First-principles data

TiMoN2 (space group R-3m) was studied in SevenNet-0 (machine-learned potential), where its volume equals 9.6 Å³/atom. Within PET-OMat-S (machine-learned potential), ordered AlSb0.25P0.25As0.5 (space group Pm) is found to have a volume of 24.4 Å³/atom. Within DFT-PBEsol, w-boron nitride (space group P63mc) (biaxially strained by -2% in the (10-10) plane) is found to have a volume of 5.7 Å³/atom. When unstrained BN (F-43m) is measured, the volume is 5.91 Å³/atom (diffraction). SrSnHf2O6 (space group P4/mmm) (under an applied pressure of 4 GPa) was studied in PET-OMAD-S (machine-learned potential), where its volume equals 13.4 Å³/atom. Within MACE-MPA-0 (machine-learned potential), rhombohedral potassium hexafluoroarsenate(V) is found to have a volume of 16.0 Å³/atom. Experimentally, it has a volume of 14.17 Å³/atom (291 K, diffraction). Pd3Sn (space group P-6m2) (biaxially strained by +2.4% in the (0001) plane) was studied in DFT-PBE, where its volume equals 18.3 Å³/atom. Measurements on unstrained Pd3Sn (Pm-3m) find a volume of 15.71 Å³/atom (diffraction). ordered WSe1.25Te0.75 (space group P3m1) (uniaxially strained by -1% along [1-100]) was studied in PBE+D3(BJ), where its volume equals 21.2 Å³/atom. AlB3As4 (space group Imm2) was studied in PBE+D3(BJ) (remark: doubtful: it relaxed to a cell whose proportions differ from the given one's by over 8%), where its volume equals 19.3 Å³/atom. tin(IV) oxide (SnO2) (space group P6222) was studied in DFT-PBEsol, where its volume equals 22.7 Å³/atom. Experimentally, SnO2 (P42/mnm) has a volume of 11.92 Å³/atom (diffraction). Bi6Te5Se (space group P3m1) was studied in PET-OMAD-S+D3(BJ) (machine-learned potential), where its volume equals 30.9 Å³/atom. Within rev-vdW-DF2, TiReS4 (space group P-6m2) is found to have a volume of 17.7 Å³/atom. Within DFT-PBEsol, CsKAgGaCl6 (space group P42/mmc) is found to have a volume of 25.9 Å³/atom. Within PET-OMat-S (machine-learned potential), Cd4ZnHgTe6 (space group Pm) (+1.5% uniaxial strain along [010]) is found to have a volume of 35.4 Å³/atom. Within DFT-PBEsol, ordered Mg0.5Zn0.5O (space group P-6m2) (uniaxially strained by -0.8% along [0001]) is found to have a volume of 11.2 Å³/atom. Within DFT-PBE, ordered Zr0.25Ti0.75O2 (space group C222) is found to have a volume of 12.4 Å³/atom. VMo2NbO8 (space group Pmmm) (under an applied pressure of 6 GPa) was studied in DFT-r2SCAN (remark: doubtful), where its volume equals 10.7 Å³/atom. AuAg9In2 (space group Cmmm) was studied in optB88-vdW, where its volume equals 18.4 Å³/atom. Within DFT-PBE, Na2AgSbO4 (space group P-6m2) is found to have a volume of 15.5 Å³/atom. TaZrCN (space group R3m) was studied in AM05, where its volume equals 11.4 Å³/atom. Within PET-OMat-S (machine-learned potential), IrNi7Si8 (space group Cm) (under an applied pressure of 4 GPa) is found to have a volume of 12.2 Å³/atom. Within PET-OMat-S (machine-learned potential), ordered Na0.5Li0.5I3O8 (space group P-4) (under an applied pressure of 2.5 GPa) is found to have a volume of 14.8 Å³/atom. Sm7V6Al7 (space group P-3m1) was studied in DFT-PBE, where its volume equals 21.3 Å³/atom. Within DFT-PBE, Zr2TiNiSi4 (space group Pm) (biaxially strained by -1.5% in the (100) plane) is found to have a volume of 15.4 Å³/atom. face-centered cubic metallic rhodium was studied in CHGNet 0.3.0 (machine-learned potential), where its volume equals 14.2 Å³/atom. When it is measured, the volume is 13.75 Å³/atom (diffraction).